| Formula | Symmetry | Case | experimental value | Theory | Remark | Result |
|---|---|---|---|---|---|---|
| Ag2SnSe2Te | #36 | (010) facet, 3.8 Å thin film | - | HISS | - | CBM depth below vacuum 3.78 eV |
| CaPb2Te3 | #71 | - | - | r²SCAN+rVV10 | - | hole effective mass mh* harmonically averaged over directions 0.172 m_0 |
| CdHfTiO5 | #36 | - | - | HSE06+BSE | - | binding energy of the lowest zero-momentum exciton 0.884 eV; lowest dipole-allowed exciton energy 3.888 eV; strong optical absorption onset E_onset at 10 μm⁻¹ 3.886 eV; R at 589 nm 14.35 %; index of refraction n for 589 nm light 2.220 |
| Ag3Ga2Al6 | #166 | neutral interstitial nitrogen atom, 44 atoms per supercell | - | r²SCAN+SOC | - | D(E) averaged from about 0.4 eV below to about 0.4 eV above EF 0.289 states/eV per atom |
| In4GaP5 | #119 | (100) facet, 4.1 Å thin film | - | r²SCAN+D3(BJ) | - | surface formation energy 0.72 J m-2 |
| ScIn3GaN5 | #44 | (100) facet, 3.4 Å thin film | - | PBEsol | doubtful: the cells may differ in a second way, such as a distortion that only some of them made, so their differences needn't come from the stated change | ionization potential 4.84 eV |
| Pt5SSe5Te4 | #156 | substitutional arsenic impurity at the selenium site (site 4 of 5), 1-in-15 replacement | - | rVV10 | - | D(E) averaged from about 0.4 eV below to about 0.4 eV above EF 0.375 states/eV per atom |
| TiSn3S8 | P-3m1 | N substituting for S (site 3 of 4), 1 in 24 | - | LDA | - | net spin magnetic moment per cell 1 Bohr magnetons; largest atomic spin magnetic moment 0.637 Bohr magnetons |
| Mo3VSe7Te | P3m1 | - | - | r²SCAN+D3(BJ) | - | lattice parameter a 3.337 Å; cell length c 26.11 Å |
| TaW2Mo2 | #166 | - | - | PET-OMat-S (machine-learned potential) | - | formation energy per atom -0.07 eV per atom |
| In2Ga4P5As | P3m1 | - | - | EV93 | doubtful | ε∞ (isotropic average) 9.749; static refractive index n(0) averaged over directions 3.122 |
| Nb4CoAs | #124 | - | - | PBEsol+DMFT | - | largest long-lived d-shell local moment in the paramagnetic state 0.108 Bohr magnetons; maximum equal-time d-shell moment 1.745 Bohr magnetons |
| SrMnCr2O8 | #147 | substitutional vanadium impurity at the chromium site, 1-in-6 replacement | - | PBEsol | not the ground state | net spin magnetic moment per cell 14 Bohr magnetons; largest atomic spin magnetic moment 3.446 Bohr magnetons |
| V2Se3 | #2 | (110) facet, 8.0 Å thin film | - | PBEsol | not the ground state | WF 4.76 eV |
| Zr2Ta3Si4 | #14 | - | - | OFR2 | doubtful: it includes the strain energy of another functional's geometry | formation energy per atom -0.81 eV per atom |
| CsRbMg2Bi2 | #99 | neutral bismuth vacancy defect (site 1 of 2), 24 atoms per supercell | - | r²SCAN+D3(BJ)-ATM | doubtful | net spin magnetic moment per cell 1 Bohr magnetons |
| Zr5Sb3As | P63/mcm | In substituting for Sb, 1 in 12 | - | optPBE-vdW | - | D(E) averaged from about 0.4 eV below to about 0.4 eV above EF 0.548 states/eV per atom |
| MnFe3Co | #8 | (010) facet, 5.9 Å thin film | - | PBEsol | - | WF 4.99 eV |
| RuIr4 | I4/m | (100) surface, 12.1 Å film | - | HSE06 | - | WF 5.11 eV |
| Hf6InN | R-3 | - | - | PET-OMat-S (machine-learned potential) | - | minimum optical phonon frequency ω_min at the Γ point (imaginary modes negative) 52.42 cm⁻¹ |
| Fe2Co | - | (001)-oriented slab, around 12 Å thick, {110} surface in the parent cubic setting, substitutional Mn on the outermost Fe sites | - | PBEsol | doubtful | net spin moment 2.25 μB/atom |
| HfZr5In4 | P4/mmm | (110) surface, 4.4 Å film | - | HSE06 | - | WF 3.92 eV |
| MgIn2Ru3Co6C3 | #12 | - | - | PET-OMat-S (machine-learned potential) | - | formation energy per atom -0.01 eV per atom |
| Ni2CuTe2S4 | #8 | - | - | r²SCAN+D3(BJ) | - | mass density 5.967 g/cm^3; mean NN distance 2.328 Å; lattice parameter a 11.37 Å; lattice parameter b 3.574 Å; cell length c 7.764 Å; lattice angle β of the conventional cell 95.20 degrees |
| RhAg8 | I4/mmm | (001) surface, 6.1 Å film | - | N12 | doubtful | D(E) averaged from about 0.2 eV below to about 0.2 eV above EF 0.355 states/eV per atom |
| MgMoO4 | #15 | - | MgMoO4 (C2/m): volume = 13.23 Å³/atom (293 K, diffraction) | r²SCAN+D3(BJ) | - | volume 11.7 Å³ per atom |
| MgY2ScC | #123 | neutral magnesium-on-yttrium antisite, 40 atoms per supercell | - | PBEsol | - | D(E) averaged from about 0.4 eV below to about 0.4 eV above EF 0.895 states/eV per atom |
| NaLiCuF6 | #149 | - | - | PBEsol | doubtful: the cell is unstable against strain in DFT | elastic stiffness c11 12.20 GPa; elastic stiffness c12 82.59 GPa; elastic stiffness c13 20.43 GPa; elastic stiffness c33 40.93 GPa; elastic stiffness c44 14.67 GPa |
| MgRuGa | - | (110)-oriented slab, thickness ~14 Å, Al replacing the outermost Ga atoms | - | PBEsol | - | D(E) averaged from about 0.2 eV below to about 0.2 eV above EF 0.549 states/eV per atom |
| VPd6In | #123 | substitutional titanium impurity at the vanadium site, 1-in-4 replacement | - | r2SCAN | doubtful | D(E) averaged from about 0.4 eV below to about 0.4 eV above EF 0.625 states/eV per atom; spin polarization near the Fermi level 4.24 %; net spin magnetic moment per cell 2.054 Bohr magnetons; largest atomic spin magnetic moment 1.570 Bohr magnetons |
| ScIrCoIn | #216 | (110) facet, 4.4 Å thin film | - | HSE06 | doubtful: it includes the strain energy of another functional's geometry | surface formation energy 1.07 J m-2 |
| Ca2Pd3Sb2 | #12 | (100) facet, 9.9 Å thin film | - | HISS | - | WF 3.66 eV |